First-principles data

Compound	Symmetry	Case	observed	Functional	Calculated band gap [eV]
Ag2In	R-3m	-	-	DFT (r2SCAN)	0.00
Al5InSe3Te3	-	2D sheet, in-plane εxx = εyy = +4%	-	revPBE	1.22
Lu2Ru3Si5	Ibam	-	-	hybrid DFT (HSE06)	0.00
Pb3SnTi2O9	P-3m1	-	-	mBJ	2.97
CaO2	I4/mmm	cell parameters taken from SrO2	-	PBE0	5.34
zircon-type LaO4V	-	under biaxial strain of +3% in the (100) plane	unstrained LaO4V (monoclinic monazite, P21/c): band gap = 3.5 eV (powder)	DFT-PBEsol	2.87
O8SiSn3	Pmmm	under biaxial strain of +1% in the (010) plane	-	DFT-PBE	0.65
Ag3Cu2PdSn2	R3m	-	-	WC	0.00
zinc-blende GeSn	-	at a pressure of 1.5 GPa	-	DFT-PBEsol	0.00
CsCl-type AuCs	-	at a pressure of 4 GPa	AuCs (Pm-3m) at ambient pressure: optical gap = 2.5 eV (strong excitonic absorption threshold, weaker absorption at lower energies, optical absorption)	B3LYP	1.53
La2TiBiO6	R3	-	-	hybrid DFT (HSE06)	1.54
GaInSe2	I222	-	-	hybrid DFT (HSE06)	0.47
Sc2InN3	Immm	-	-	HSE03	2.03
InAlN2	P3m1	-	Al0.5In0.5N (alloy, wurtzite, P63mc): optical gap = 2.56 eV (film, sputtered on sapphire, degenerate n-type 10^20-10^21 cm-3, Burstein-Moss shifted)	DFT-PBEsol	0.65
InAl2Sb3	Imm2	-	-	HSE06@PBE	1.21
GePt2SiTi2	P-4m2	ε_[100] = -2.4%, uniaxial	-	GW (G0W0@PBEsol)	1.13
Al2AsGaSb2	P3m1	under biaxial strain of -2% in the (11-20) plane	-	LAK	0.66
AlLaS3	I-4m2	-	-	GW (G0W0@PBE)	1.57
BiNbSe4	P-6m2	-	-	optB88-vdW	0.00
AlCoZn	F-43m	-	-	DFT-PBE	0.00
MoSeTe	-	2D sheet, in-plane uniaxial ε = +1.5%, ⊥ shortest lattice translation	-	DFT-PBE	1.23
C3GeO8	C2	cell parameters taken from SiC3O8	-	hybrid DFT (HSE06)	6.50
O3PbRu	Pm-3m	-	-	hybrid DFT (HSE06)	0.00
AsIn2P	P3m1	-	-	DFT (r2SCAN)	0.33